{"formula": "Nb4 Se10 W1", "sg": "#8", "case": "neutral niobium vacancy (V_Nb) (site 4 of 4), 45-atom cell", "xc": "r²SCAN", "average DOS within approximately ±0.4 eV of the Fermi level [states/eV per atom]": 0.573}
{"formula": "Ba3 Ca2 O6 Sr1", "sg": "#189", "xc": "optB88-vdW", "conduction-band effective mass [m_e]": 0.62}
{"formula": "D03 Fe3Ge", "case": "manganese-on-germanium substitution (Mn_Ge), 1 in 8", "xc": "OFR2", "remark": "doubtful: it includes the strain energy of another functional's geometry", "substitution energy E_sub [eV]": 0.66}
{"formula": "Ir6 Mn1 Ti5", "sg": "#71", "case": "neutral antisite manganese on the iridium sublattice (Mn_Ir) (13-fold site), 24-atom cell", "xc": "r²SCAN", "average DOS within approximately ±0.4 eV of the Fermi level [states/eV per atom]": 0.597, "spin polarisation in the vicinity of the Fermi level [%]": -22.98, "net μ_spin per cell [μB]": 6.374, "largest local magnetic moment (spin contribution) [μB]": 3.393}
{"formula": "Hf1 Si2", "sg": "#15", "case": "scandium-on-hafnium substitution (Sc_Hf), 1 in 10", "xc": "optPBE-vdW", "average DOS within approximately ±0.4 eV of the Fermi level [states/eV per atom]": 0.234}
{"formula": "Co5 Ni2", "case": "(001)-oriented slab, about 11 Å thick ({210} on the underlying cubic axes), with Fe for the outermost Co", "xc": "GGA-PBEsol", "WF [eV]": 4.21}
{"formula": "Au1 Mg4 Pd5", "sg": "#123", "xc": "HSE", "average DOS within approximately ±0.2 eV of the Fermi level [states/eV per atom]": 0.231}
{"formula": "Ge2 In1 Sr5", "sg": "#69", "case": "neutral strontium vacancy (V_Sr) (14-fold site), 32-atom cell", "xc": "r²SCAN", "mean outward relaxation of the nearest neighbours around the defect [Å]": -0.068, "greatest distance moved by any host atom [Å]": 0.261}
{"formula": "As1 Ga1 Na1", "sg": "#12", "case": "(001) surface plane, 7.1 Å film", "xc": "HSE", "ionization energy [eV]": 3.32}
{"formula": "Cr1 Ge1", "sg": "#191", "case": "(10-10) surface plane, 14.3 Å film", "xc": "r²SCAN", "average DOS within approximately ±0.2 eV of the Fermi level [states/eV per atom]": 0.711}
{"formula": "Ag1 Au1 Zr2", "sg": "#123", "case": "(110) surface plane, 6.5 Å film", "xc": "r2SCAN+SOC", "remark": "doubtful: it includes the strain energy of another functional's geometry", "surface energy per unit area [J m-2]": 1.41}
{"formula": "Cl6 Mg2 Mn1", "case": "sulfur-on-chlorine substitution (S_Cl) (next to 1 Mg and 2 Mn) in a sheet, 1 in 18", "xc": "GGA-PBEsol", "net μ_spin per cell [μB]": 14, "largest local magnetic moment (spin contribution) [μB]": 4.419}
{"formula": "Cd1 Te3 Zn2", "sg": "#44", "case": "(010) surface plane, 13.2 Å film", "xc": "GGA-PBEsol", "surface energy per unit area [J m-2]": 0.32}
{"formula": "Ta1 V5 W6", "case": "(001)-oriented slab, about 13 Å thick ({110} on the underlying cubic axes), with Ti for the outermost V", "xc": "HISS", "WF [eV]": 5.07}
{"formula": "Ag1 Ge2 Hf1", "sg": "#129", "xc": "rev-vdW-DF2", "average DOS within approximately ±0.2 eV of the Fermi level [states/eV per atom]": 0.411}
{"formula": "MgCd7Si4", "sg": "P-43m", "xc": "HSEsol", "calculated band-gap energy [eV]": 0.00}
{"formula": "SrBi2O4", "sg": "C2/m", "case": "Na substituting for Bi (site 2 of 2), 1 in 8", "xc": "rVV10", "remark": "doubtful", "substitution energy E_sub [eV]": 2.46}
{"formula": "CdZn4Se2Te3", "sg": "R3m", "xc": "GGA-PBEsol", "C33 [GPa]": 98.45, "C44 [GPa]": 18.86, "Hill-averaged Poisson ratio": 0.313, "isotropic aggregate VP [km s⁻¹]": 3.779, "transverse acoustic velocity vT in polycrystalline form [km s⁻¹]": 1.970, "Debye temperature (elastic) [K]": 219.4}
{"formula": "Mg1 Ni1 Si1", "sg": "#129", "case": "neutral antisite silicon on the magnesium sublattice (Si_Mg), 48-atom cell, from the pure elements", "xc": "MS-B86bl", "remark": "doubtful: it includes the strain energy of another functional's geometry", "formation energy E_f [eV]": 0.90}
{"formula": "H6 Li1 Na1 O12 Si4", "sg": "#9", "xc": "GGA-PBEsol", "bulk modulus B0 [GPa]": 41}
{"formula": "Mo1 Se4 Ta1", "sg": "#6", "case": "isolated sheet, 3 layers", "xc": "r2SCAN+D3(BJ)", "calculated band-gap energy [eV]": 0.00}
{"formula": "Co1 Hg1 Zr1", "sg": "#189", "xc": "WC", "remark": "doubtful", "magnetization M [μB/atom]": 0.02}
{"formula": "Ag1 Al1 S2", "sg": "#33", "case": "(100) surface plane, 9.9 Å film", "xc": "r2SCAN+D4", "EA [eV]": 3.92}
{"formula": "chalcopyrite CdSiP2", "case": "(110) surface plane, 14.0 Å film", "experimental value": "bulk CdSiP2 (I-42d): band gap 2.2 eV", "xc": "HSE", "calculated band-gap energy [eV]": 1.82}